{"formula": "VFe", "sg": "Fd-3m, no. 227", "xc": "DFT-r2SCAN", "net magnetic moment μ [μB/atom]": 0.49, "experiment": "VFe (Pm-3m): saturation moment per atom 0.41 μB (saturation magnetisation)"}
{"formula": "Ho2Pd2In (210) surface", "sg": "P4/mbm, no. 127", "xc": "DFT-r2SCAN", "work function Φ [eV]": 4.01}
{"formula": "Cs4CaF6 (11-20) surface", "sg": "R-3c, no. 167", "xc": "r2SCAN+rVV10", "surface formation energy [J m-2]": 0.29}
{"formula": "PuNiIn5", "sg": "P4/mmm, no. 123", "xc": "DFT-r2SCAN", "G [GPa]": 40, "modulus of elasticity [GPa]": 101}
{"formula": "Hf2Ni3Si (01-12) surface", "sg": "R-3m, no. 166", "case": "no spin", "xc": "DFT-r2SCAN", "surface formation energy [J m-2]": 2.19}
{"formula": "ZrTi2O (100) surface", "sg": "Cmmm, no. 65", "xc": "DFT-r2SCAN", "surface formation energy [J m-2]": 1.94}
{"formula": "Ag3AsS4", "sg": "Pmn21", "xc": "an optimally tuned hybrid (PBE-based, with a spin-orbit correction)", "calculated optimally tuned hybrid-functional separation between the lowest direct gap and the fundamental gap [eV]": 0.00}
{"formula": "ZnIn2Se4", "sg": "I-4", "xc": "r2SCAN+rVV10", "calculated E_g [eV]": 1.47, "experiment": "band gap 1.82 eV"}
{"formula": "CaAs", "sg": "P-62m, no. 189", "xc": "r2SCAN+rVV10", "B_0 [GPa]": 52}
{"formula": "DyZnGa (10-12) surface", "sg": "P6_3/mmc, no. 194", "xc": "DFT-r2SCAN", "work function Φ [eV]": 3.53}
{"formula": "CaPd2Si", "sg": "Pnma", "case": "(110) surface", "xc": "DFT-r2SCAN", "surface formation energy [J m-2]": 1.22}
{"formula": "HfCu2", "sg": "I4/mmm, no. 139", "xc": "DFT-r2SCAN", "B_0 [GPa]": 149}
{"formula": "La7YAg8O16", "sg": "P-1, no. 2", "xc": "r2SCANh", "calculated E_g [eV]": 3.98}
{"formula": "Mg5Pd2", "sg": "P63/mmc", "xc": "DFT-r2SCAN", "D_calc [g/cm³]": 4.22, "signed distance to the hull of all other phases (positive above) [meV/atom]": -4, "crystal binding energy relative to isolated atoms [eV per atom]": 2.87, "DOS(E_F) [per eV per atom]": 0.38}
{"formula": "Ag3GeTe4", "sg": "I-42m", "xc": "r2SCAN+rVV10", "lowest antisite pair formation energy [eV]": 0.75}
{"formula": "Cr2V3O12", "sg": "Pbcn", "xc": "DFT-r2SCAN", "maximum magnetic moment on an individual atom [μB]": 1.29, "volume magnetization μ_0M [T]": 0.14, "magnitude of the spin polarisation P at the Fermi energy [%]": 100, "energetic preference for ferromagnetism over the lowest-lying alternative ordering [meV per magnetic atom]": 6}